DFT results

Task: estimate the r2SCAN shifted to the HSE06 gap result for RbIn(CO3)2 (No. 148).
Answer: direct absorption edge (α = 1 μm⁻¹) 6.06 eV, calculated offset of the absorption onset above the band gap 0.72 eV, direct absorption edge (α = 10 μm⁻¹) 6.49 eV, direct absorption coefficient at 589 nm 0.00 per μm and photovoltaic efficiency limit of a 0.5 μm film from direct optical transitions 0.0 %

Q: What does r2SCAN+rVV10 give for ZrHSeCl (No. 160)?
A: The pressure derivative of the band gap is -12.7 meV/GPa, the calculated band-gap deformation potential dE_g/d ln V is 0.40 eV, the calculated aV (lowest direct gap) is -0.25 eV and the hydrostatic bulk modulus is 31.6 GPa.

Task: estimate the DFT (r2SCAN) result for CaLa8Co4 (No. 12).
Answer: calcium electric field gradient (Vzz) -0.96 ×10²¹ V/m², EFG asymmetry parameter η at the Ca site 0.10, magnitude of the Ca quadrupole coupling constant 0.948 MHz and highest Ca NQR frequency 0.203 MHz

Q: What does DFT (r2SCAN) give for LiHgCdF6 (No. 149)?
A: The minimum lithium–fluorine bond distance d_min is 2.06 angstrom, the minimum cadmium–fluorine bond distance d_min is 2.19 angstrom and the minimum mercury–fluorine bond distance d_min is 2.20 angstrom.

Q: What does DFT (r2SCAN) give for Mg3Zn3As4 (No. 8)?
A: The Zn 3d orbital occupancy per atom is 10, the Zn 3d-band center vs. VBM (occupied states) is -7.21 eV, the As 4s orbital occupancy per atom is 1.8, the As 4s-band center vs. VBM (occupied states) is -10.89 eV, the As 4p orbital occupancy per atom is 4.9 and the As 4p-band center vs. VBM (occupied states) is -2.56 eV.

Q: What does DFT (r2SCAN) give for Ag8In2Al (C2/m)?
A: The N(EF) is 0.25 per eV per atom.

Task: estimate the DFT (r2SCAN) result for Ti3N (R-3c).
Answer: modulus of elasticity in shear 87.8 GPa, Young's modulus 224 GPa, Poisson ratio 0.28, mass per unit volume 4.75 g/cm3, hydrostatic bulk modulus 167 GPa and Ranganathan–Ostoja-Starzewski anisotropy index 0.27

Task: estimate the DFT (r2SCAN) result for Y6C2NSe3 (No. 12).
Answer: reflectivity (450 nm) 28 %, reflectivity (550 nm) 30 %, reflectivity (633 nm) 29 % and reflectivity (650 nm) 29 %

Task: estimate the DFT (r2SCAN) result for MgPt2Au8 (C2/m).
Answer: mean atomic volume 16.9 Å³/atom

Task: estimate the r2SCAN+rVV10 result for Cs2Sn(NH2)6 (P-3).
Answer: pressure derivative of the band gap 210 meV/GPa, calculated band-gap deformation potential dE_g/d ln V -3.69 eV, calculated aV (lowest direct gap) -3.69 eV and hydrostatic bulk modulus 17.6 GPa

Task: estimate the r2SCAN+rVV10 shifted to the HSE06 gap result for Rb2Ag2ZrSeS3 (No. 1).
Answer: refractive index extrapolated to infinite wavelength 2.22, high-frequency dielectric constant 4.91, RI at 589 nm 2.34, optical anisotropy Δn in the long-wavelength limit 0.064, optical birefringence at 589 nm 0.075 and Abbe number 13

Task: estimate the r2SCAN+SOC result for Rb2LiLuCl6 (No. 225).
Answer: VB spin splitting 0.00 meV, linear-in-k valence-band spin-splitting parameter 0.00 eV Å, conduction-band split-off energy 0.18 eV, conduction-band spin splitting 0.00 meV and conduction band spin splitting parameter αc 0.00 eV Å

Task: estimate the r2SCAN+U shifted to the HSE06 gap result for LiMgCrO4 (No. 63).
Answer: calculated offset of the absorption onset above the band gap 1.55 eV, direct absorption edge (α = 10 μm⁻¹) 4.15 eV, direct absorption coefficient at 589 nm 0.00 per μm and photovoltaic efficiency limit of a 0.5 μm film from direct optical transitions 2.6 %

Q: What does DFT (r2SCAN) give for Mg3Rh2Ag3 (No. 189)?
A: The silver electric field gradient (Vzz) is 6.13 ×10²¹ V/m² and the EFG asymmetry parameter η at the Ag site is 0.31.

Task: estimate the r2SCAN+rVV10 result for La6TcBr10 (No. 2).
Answer: technetium electric field gradient (Vzz) 2.21 ×10²¹ V/m², EFG asymmetry parameter η at the Tc site 0.55, magnitude of the Tc quadrupole coupling constant 6.89 MHz and highest Tc NQR frequency 1.12 MHz

Q: What does DFT (r2SCAN) give for RbGaH2AsO4F3 (No. 15)?
A: The ΔEf is -1.99 eV per atom.

Task: estimate the DFT (r2SCAN) result for Ni3Pt4Al2 (C2/m).
Answer: incompressibility 218 GPa

Task: estimate the r2SCAN+rVV10 result for PtTe2 (No. 62).
Answer: mean atomic volume 26.0 Å³/atom
As measured, PtTe2 (P-3m1) has a volume of 24.43 Å³/atom (diffraction).

Task: estimate the DFT (r2SCAN) result for NpCuAs2 (No. 129).
Answer: Np spin moment magnitude (with SOC) 3.44 μB

Task: estimate the DFT (r2SCAN) result for Ni2ZrSi (No. 63).
Answer: real permittivity ε′ at 633 nm -0.34 and absorptive part ε2 of the complex permittivity for 633 nm light 24

Q: What does DFT (r2SCAN) give for Zr2Rh5As (No. 55)?
A: The N(EF) is 0.048 per eV per atom.

Q: What does DFT (r2SCAN) give for MoMnCo (No. 74)?
A: The net magnetic moment μ is 0.00 μB/atom.

Q: What does DFT (r2SCAN) give for Mg7In5 (C2/m)?
A: The calculated band gap Eg is 0.00 eV.

Q: What does r2SCAN+U give for NiNb2O6 (P1)?
A: The elastic stiffness constant C44 is 80.3 GPa, the elastic stiffness constant C55 is 89.2 GPa, the elastic stiffness constant C66 is 86.7 GPa, the elastic stiffness constant C14 is 2.3 GPa, the elastic stiffness constant C15 is -41.5 GPa and the elastic stiffness constant C16 is 4.8 GPa.